Computed values

compound	symmetry	system	functional	remark	result	measured
CdI2-type tin(IV) selenide	-	-	r2SCAN+rVV10	-	rigidity modulus 20 GPa; Young modulus 49 GPa	-
SrCa3Pt(120) surface	Cmmm	-	r2SCAN meta-GGA	-	E_surf 0.5 J/m2	-
MnTaOF5·4H2O	P2_1	-	r2SCAN+U+rVV10	-	rigidity modulus 16 GPa; Young modulus 37 GPa	-
Sc8MgC5	C2/m	-	r2SCAN meta-GGA	-	E_form -0.5 eV per atom	-
Sc5HfC4(201) surface	C2/m	-	r2SCAN meta-GGA	-	E_surf 1.6 J/m2	-
ordered Cd0.8Zn0.2Te	R3m	-	r2SCAN+rVV10	-	minimum anti-site pair energy -0.20 eV	-
Ag2Te2Se	R-3m	-	r2SCAN+rVV10	-	rigidity modulus 7 GPa; Young modulus 20 GPa	-
Er3GaS6(310) surface	Pnnm	-	r2SCAN meta-GGA	perhaps lowered by a distortion	E_surf 0.8 J/m2	-
Zr4CoPd(110) surface	I422	-	r2SCAN meta-GGA	-	E_surf 1.8 J/m2	-
TiSi2O6	C2/c	-	r2SCAN+rVV10	-	magnetic moment per atom 0.0 μB per atom	-
NbAl	Cmmm	(100) surface	r2SCAN meta-GGA	-	workfunction 4.0 eV	-
Mo2SbS2	C2/m	-	r2SCAN meta-GGA	-	mass density 5.93 g/cc; cohesive energy 4.39 eV per atom; total density of states (TDOS) at E_F 0.419 per eV per atom	-
Li3FeHP2O8	P-1	-	r2SCAN+U	-	magnetic moment per atom 0.0 μB per atom	-
manganese mononitride	R3m	-	HSE06 hybrid DFT	-	magnetic moment per atom 0.0 μB per atom	-
CaSn(BO3)2	R-3	-	r2SCAN meta-GGA	-	incompressibility 129 GPa	-
Zr3ZnN	Cmcm	-	r2SCAN meta-GGA	-	surface energy γ of the lowest-energy face in its most stable termination at the nitrogen-rich limit 1.80 J/m2; electron work function for the energetically most favorable surface orientation and termination in the nitrogen-rich limit 3.71 eV	-
MgAl10O16	R3m	-	r2SCAN meta-GGA	-	E_form -3.3 eV per atom	-
Cu2MgGeSe4	I-42m	-	HSE06 with spin-orbit coupling where it matters, averaged at 300 K, over all directions	-	average hole effective mass (HSE06) 0.77 m₀	-
magnesium antimonate	P4_2/mnm	-	an optimally tuned hybrid with spin-orbit coupling	-	calculated E_g 4.1 eV	optical gap 4.3 eV (powder, optical)
Mg3Ag4In	R-3m	-	r2SCAN+rVV10	-	mass density 7.10 g/cc; decomposition energy (negative if stable) 0 meV/atom; cohesive energy 2.78 eV per atom; total density of states (TDOS) at E_F 0.24 per eV per atom	-
WGa31Sb8As24	Cm	-	r2SCAN+rVV10	-	largest atomic magnetic moment 1.39 Bohr magnetons; volume magnetization μ_0M 0.02 T	-
aluminum arsenite	R-3	-	derived from a search for surface states (r2SCAN)	-	surface-to-bulk band gap ratio (semilocal DFT) 100 %	-
La3GaO6	Cmc2_1	-	the study of doping limits (r2SCAN, against HSE06's band edges)	-	n-type doping limit below the CBM 0.98 eV; p-type doping limit relative to the valence band maximum 1.09 eV; lower of the two doping limits, each measured into the gap from its band edge 0.98 eV	-
Zr4CoBi2	I4/mcm	-	r2SCAN meta-GGA	-	minimum anti-site pair energy 2.20 eV	-